Computed values

We ran PBEsol on a (100)-oriented surface of hafnium titanium bismuth antimonide (Hf₂Ti₂BiSb) in I4mm (5.9-Å-thick slab) (remark: doubtful: the cells may differ in a second way, such as a distortion that only some of them made, so their differences needn't come from the stated change) and found that its vacuum work function is 3.9 eV.

We ran WC on Sc₃Sb₂Te in C2/c and found that its mean density of states in a window of roughly ±0.4 eV centred on EF is 0.464 states/eV per atom.

When a (010)-oriented surface of indium aluminum fluoride (In₂AlF₆) in C2/m (3.6-Å-thick slab) is calculated with LDA (remark: doubtful: it includes the strain energy of another functional's geometry), the E_surf is 0.4 J/m².

When cesium thallium chloride (Cs₄TlCl₅) in I4 is calculated with PBEsol, the cell volume per atom is 39 Å³ per atom.

We ran PBEsol on the (11-20) surface of Fe2Co2PtNi in P-3m1 (8.1 Å film) and found that its mean density of states in a window of roughly ±0.2 eV centred on EF is 0.805 states/eV per atom, its spin polarization ratio near the Fermi energy is -42.11 % and its maximum local spin moment is 2.887 Bohr magnetons.

We ran r²SCAN+D3(BJ)-ATM on the CrB-type ScSi (100) surface in Cmcm (9.9-Å-thick slab) and found that its vacuum work function is 4.0 eV.

We ran vdW-DF2 on the Hf₄CN₃ (112̄0) surface in P3̄m1 (7.9-Å-thick slab) and found that its calculated energy gap is 0.0 eV.

We ran r²SCAN+rVV10 on a Fe substitutional on Ni in NiB₂SiO₆ in R3̄ (1 out of 7) and found that its total spin moment ms of the cell is 16 Bohr magnetons and its maximum local spin moment is 3.594 Bohr magnetons.

We ran r2SCAN on a neutral Ga-on-Fe antisite (site 1 of 2) in Fe3Co8Ga5 in R-3m (48-atom cell) and found that its mean density of states in a window of roughly ±0.4 eV centred on EF is 0.522 states/eV per atom, its spin polarization ratio near the Fermi energy is -18.27 %, its total spin moment ms of the cell is 45.15 Bohr magnetons and its maximum local spin moment is 2.995 Bohr magnetons.

We ran PET-OMat-S (machine-learned potential) on gadolinium lanthanum oxide (GdLaO₂) in R3̄m and found that its cell volume per atom is 16 Å³ per atom.

When intermetallic TaV₄Mo₅ in P4/mmm is calculated with PET-MAD-S 1.6 (machine-learned potential), the compression modulus is 174 GPa.

We ran PBEsol on a neutral Si vacancy (8-fold site) in BaPd6Si4 in P-6m2 (33-atom cell) and found that its mean density of states in a window of roughly ±0.4 eV centred on EF is 0.413 states/eV per atom.

When Fe10Ga5Sn in Immm is calculated with SevenNet-l3i5 (machine-learned potential), the formation energy is -0.1 eV per atom.

When a (0001) film of Rh2Pd3 (about 11 Å thick ({111} on the underlying cubic axes), with Co for the outermost Rh) is calculated with MS1 (remark: doubtful: the cell isn't fully relaxed), the calculated energy gap is 0.0 eV.

When a neutral vacant Sr site (15-fold site) in intermetallic Sr₃PtSn₃ in P1̄ (28-atom cell, chemical potentials of the pure elements) is calculated with HSE06 (remark: doubtful: it includes the strain energy of another functional's geometry), the formation enthalpy is 2.9 eV.

When neutral interstitial S in hafnium zirconium niobium sulfide (Hf₂ZrNbS₈) in Pm (periodic cell with 24 atoms) is calculated with HSE06+D3(BJ), the mean density of states in a window of roughly ±0.4 eV centred on EF is 0.043 states/eV per atom.

We ran MS0 on scandium palladium silicide (ScPdSi) in Pnma and found that its calculated energy gap is 0.0 eV. In experiments on ScPdSi (Pnma), the band gap is 0 eV (a metal, no gap).

When an Al substitutional on Ga in intermetallic PtPdAgGa in P4mm (1 out of 8) is calculated with r2SCAN, the length of lattice vector a is 2.915 angstrom, the c is 7.183 angstrom, the average bond length at the dopant site (12 nearest neighbors) is 2.691 angstrom and the relative variation of the volume per atom is -0.139 %.

We ran TM on an Al substitutional on Cd in cesium cadmium bromide (Cs₃CdBr₅) in I4/mcm (1 out of 4) and found that its total spin moment ms of the cell is 1 Bohr magnetons and its maximum local spin moment is 0.272 Bohr magnetons.

We ran HSE06 on a Lu substitutional on Sc in intermetallic ScNi₂Ag in P4/mmm (x_Lu = 25%) (remark: doubtful: differences from other cells or methods may come from unequal k-meshes, smearings or other settings) and found that its mean density of states in a window of roughly ±0.4 eV centred on EF is 0.293 states/eV per atom.

We ran MS-PBEl on Sn substituting for Nb in Ti2NbB4 in Immm (1 in 5) and found that its mean density of states in a window of roughly ±0.4 eV centred on EF is 0.277 states/eV per atom.

We ran PBEsol on RuSbAs in P21/c and found that its compression modulus is 147 GPa.

When a neutral vacant S site (site 3 of 3) in NbPtS₃Se in Pm (24-atom cell, chemical potentials of the pure elements) is calculated with SCAN+rVV10 (remark: doubtful: it includes the strain energy of another functional's geometry), the formation enthalpy is 0.6 eV.

We ran vdW-DF2 on Nb2MoSi2 in P4/mbm and found that its cell volume per atom is 16 Å³ per atom.